Computed values

HSE06@PBE run on Ge1 In2 O7 Si1 (Cm), N dopant on an O site (site 4 of 5), 1 in 21 finished: calculated largest spacing between adjacent energy levels near the Fermi level = 3.062 eV, calculated E_LUMO − E_HOMO = 3.062 eV, total spin moment per cell = 1 Bohr magnetons, largest local magnetic moment (spin contribution) = 0.301 Bohr magnetons
rev-vdW-DF2 run on Ge1 S1 Se1 Sn1 (Pmc2₁) finished: calculated E_gap = 0.47 eV
MACE-MPA-0+D3(BJ) (machine-learned potential) run on Mo1 S6 Se2 W3 (Cm) finished: G_Hill = 43.85 GPa, VRH-averaged elastic modulus E = 107.6 GPa, VRH Poisson's ratio = 0.227
DFT-LDA run on K1 Mo3 S3 (P6₃/m), (0001) surface, 6.6 Å film finished: γ_surf = 1.27 J m-2
MACE-MPA-0 (machine-learned potential) run on In2GaAlSb4 (R3m) (remark: without LO-TO splitting) finished: highest phonon wavenumber at q = 0 (without LO–TO splitting) = 284 cm⁻¹
DFT (r2SCAN) run on silicon phosphide, C dopant on a P site (site 2 of 3) in a sheet, 1 in 18 (remark: doubtful) finished: total spin moment per cell = 1 Bohr magnetons, largest local magnetic moment (spin contribution) = 0.286 Bohr magnetons
DFT (PBEsol) run on niobium diarsenide (I4/mmm), (1 1 0) surface, 4.8 Å film finished: avg. NN distance r_NN = 2.613 Å, extent of the slab's atomic coordinates along the surface normal = 2.596 Å, minimum atomic pair distance r_min = 2.613 Å
DFT (PBEsol) run on Ge2 Hf1 Si2 Ti1 (C2) finished: ΔH_f = -0.55 eV/atom
DFT-LDA run on PbSi5Ge4C2 (Cm) (remark: doubtful: it includes the strain energy of another functional's geometry) finished: ΔH_f = 0.35 eV/atom
WC run on Pb2 S1 Te1 (R3̄m), (112̄0) surface, 6.5 Å film (remark: doubtful: it includes the strain energy of another functional's geometry) finished: γ_surf = 0.55 J m-2
DFT (PBE) run on hcp hafnium finished: average DOS within approximately ±0.4 eV of the Fermi level = 0.824 states/eV per atom
DFT (PBEsol) run on As1 Nb1 Si1 (P4/nmm), (1 0 0) surface, 7.0 Å film finished: workfunction = 4.54 eV
DFT (PBEsol) run on xenotime-type scandium arsenate finished: ΔH_f = -2.24 eV/atom
hybrid DFT (HSE06) run on Mo1 S1 Se1 (P6₃mc), Bi dopant on a S site, 1 in 8 finished: calculated largest spacing between adjacent energy levels near the Fermi level = 0.679 eV, calculated E_LUMO − E_HOMO = 0.000 eV, total spin moment per cell = 1 Bohr magnetons, largest local magnetic moment (spin contribution) = 0.213 Bohr magnetons [measured: Mo1 S1 Se1 (P3m1): optical gap = 1.78 eV (film, 1 layer, 0 K, photoluminescence of the neutral exciton)]
DFT (PBEsol) run on cubic magnesium stannide, Bi dopant on a Sn site, 1 in 8 finished: unit-cell edge length a = 6.768 Å, average distance from the dopant site to its 8 nearest neighbors = 3.030 Å, relative change in mean atomic volume = 1.194 %
DFT (PBEsol) run on Bi2FeAlO6 (R3), Sn substituting for Bi (site 1 of 2), 1 in 8 finished: total spin moment per cell = 19 Bohr magnetons, largest local magnetic moment (spin contribution) = 3.920 Bohr magnetons
DFT (PBE) run on MgP2Mo2O10 (P1), neutral Mo vacancy (site 2 of 2), 30-atom cell (remark: doubtful) finished: largest local magnetic moment (spin contribution) = 0.399 Bohr magnetons
DFT (PBE) run on 21R-SiC (R3m), B substituting for C (site 5 of 7), 14.3% B finished: unit-cell edge length a = 3.102 Å, lattice parameter c = 54.37 Å, average distance from the dopant site to its 4 nearest neighbors = 2.015 Å, relative change in mean atomic volume = 2.898 %
PBE+D3(BJ) run on Sc2 Se1 Te2 (R3̄m) finished: average DOS within approximately ±0.2 eV of the Fermi level = 0.116 states/eV per atom
DFT (PBE) run on Si3Ge3N8 (Pm), neutral Ge vacancy (site 2 of 3), 28-atom cell finished: mean outward relaxation of the nearest neighbours around the defect = 0.023 Å, largest displacement magnitude among host-lattice atoms = 0.215 Å
DFT (PBEsol) run on Ga1 N3 Sc2 (I4/mmm), (0 0 1) surface, 6.6 Å film finished: γ_surf = 1.09 J m-2
PBE+D3(BJ) run on K (Fm-3m), neutral H interstitial, 27-atom cell, from the pure elements (remark: doubtful: it includes the strain energy of another functional's geometry) finished: defect formation enthalpy ΔH_f = -0.06 eV
PBEsol+D3(BJ) run on zinc-blende indium(III) phosphide, (1 1 0) surface, 4.2 Å film (remark: doubtful: it includes the strain energy of another functional's geometry) finished: γ_surf = 0.77 J m-2 [measured: surface energy = 0.86 J/m² ((110) face, fracture surface energy)]
DFT (PBE) run on Al1 Co1 Mo2 (F4̄3m), neutral vacancy on the Mo sublattice (next to 4 Co and 4 Mo), 32-atom cell finished: mean outward relaxation of the nearest neighbours around the defect = -0.050 Å, largest displacement magnitude among host-lattice atoms = 0.215 Å
DFT (PBEsol) run on MnFeCo (I4mm) finished: ΔH_f = 0.08 eV/atom
DFT (PBEsol) run on Hf3 S8 Zr1 (P1) (remark: doubtful) finished: static dielectric constant κ = 23.8
DFT (PBE) run on TiMo, (010) film, about 12 Å thick ({110} on the underlying cubic axes) finished: unit-cell edge length a = 3.177 Å, lattice parameter b = 4.308 Å, avg. NN distance r_NN = 2.679 Å, height difference Δz between the highest and lowest atoms = 9.314 Å
DFT-LDA run on dititanium carbide (Fd3̄m), (0 0 1) surface, 6.4 Å film finished: workfunction = 3.95 eV
DFT (PBE) run on Ge1 Pt2 Si1 (Pmma) finished: volume per atom = 15.6 Å³ per atom
PET-OMAD-S+D3(BJ) (machine-learned potential) run on In8 S1 Se6 Te1 (Cm) finished: bulk modulus B = 34 GPa
MACE-MPA-0 (machine-learned potential) run on Ga1 In2 Sb3 (Imm2) finished: bulk modulus B = 44 GPa
DFT-LDA run on B4 Mg1 Ti1 (P6/mmm), (112̄0) surface, 4.5 Å film finished: avg. NN distance r_NN = 1.892 Å, extent of the slab's atomic coordinates along the surface normal = 3.392 Å, minimum atomic pair distance r_min = 1.620 Å